First-principles data

1. Ba2Al3 (C2/c, No. 15): DFT (r2SCAN) atomic volume 31.3 Å³/atom
2. C12H12Br2N2Zn (P-1, No. 2): r2SCAN+rVV10 atomic volume 11.4 Å³/atom
3. NiZrSnS3 (Cmcm, No. 63): r2SCAN+rVV10 atomic volume 19.5 Å³/atom
4. Tl2RuOF5 (I4mm, No. 107): DFT (r2SCAN) atomic volume 17.4 Å³/atom
5. Ra2YAg5S6 (C2/m, No. 12): DFT (r2SCAN) atomic volume 24.0 Å³/atom
6. Ba4Ag3Ga (Pmm2, No. 25): DFT (r2SCAN) atomic volume 36.2 Å³/atom
7. ordered Ta0.5Nb0.5NiB (Amm2, No. 38): DFT (r2SCAN) atomic volume 11.0 Å³/atom
8. MgNiIn2 (Cmcm): DFT (r2SCAN) atomic volume 19.1 Å³/atom
9. Ti2Ta3W (P-1, No. 2): DFT (r2SCAN) atomic volume 17.3 Å³/atom
10. Ga2Po5 (I4/m, No. 87): r2SCAN+rVV10 atomic volume 34.0 Å³/atom
11. YSc2Mg (I4/mmm, No. 139): DFT (r2SCAN) atomic volume 26.4 Å³/atom
12. Ta2CrMn (Fm-3m, No. 225): DFT (r2SCAN) atomic volume 14.4 Å³/atom
13. K3Sr2PtO6 (C2/m, No. 12): DFT (r2SCAN) atomic volume 16.2 Å³/atom
14. HgBePO4 (Pna21, No. 33): DFT (r2SCAN) atomic volume 12.2 Å³/atom
15. Zr2S2IBr (Pmm2): r2SCAN+rVV10 atomic volume 26.0 Å³/atom
16. C18H4F10O6 (Aea2): r2SCAN+rVV10 atomic volume 11.2 Å³/atom
17. K2Sc2P2O (I4/mmm, No. 139): DFT (r2SCAN) atomic volume 21.9 Å³/atom
18. (NH4)4(UO2)2(C2O4)3(SCN)2·2H2O (P-1, No. 2): r2SCAN+rVV10 atomic volume 10.4 Å³/atom
19. Cr2Ni3Rh3 (Pmmm, No. 47): DFT (r2SCAN) atomic volume 12.4 Å³/atom
20. AlCr4Te8 (F-43m, No. 216): r2SCAN+rVV10 atomic volume 27.3 Å³/atom
21. Hf4ZrMo (C2/m, No. 12): DFT (r2SCAN) atomic volume 21.3 Å³/atom
22. Hf9W4Co (P63/mmc): DFT (r2SCAN) atomic volume 19.6 Å³/atom
23. C19H14F3OP (P-1, No. 2): r2SCAN+rVV10 atomic volume 9.9 Å³/atom
24. Ca3Pd3Ga2 (Cmcm, No. 63): DFT (r2SCAN) atomic volume 21.4 Å³/atom
25. La2AgIn (Pmm2, No. 25): DFT (r2SCAN) atomic volume 28.6 Å³/atom
26. NbMnRuRh (F-43m, No. 216): DFT (r2SCAN) atomic volume 14.9 Å³/atom
27. CsBr4Cl (I41/amd, No. 141): r2SCAN+rVV10 atomic volume 37.0 Å³/atom
28. K2PbNpS4 (P2/m, No. 10): r2SCAN+rVV10 atomic volume 27.2 Å³/atom
29. K2Li14Zr3O14 (Immm, No. 71): DFT (r2SCAN) atomic volume 10.7 Å³/atom [experiment: volume = 10.60 Å³/atom (diffraction)]
30. Bi2ZnRhO6 (R3, No. 146): DFT (r2SCAN) atomic volume 12.6 Å³/atom
31. CuC4N10H10Br2 (P-1, No. 2): r2SCAN+rVV10 atomic volume 10.5 Å³/atom [experiment: volume = 11.06 Å³/atom (295 K, diffraction)]
32. ZrFe4In (F-43m, No. 216): DFT (r2SCAN) atomic volume 14.8 Å³/atom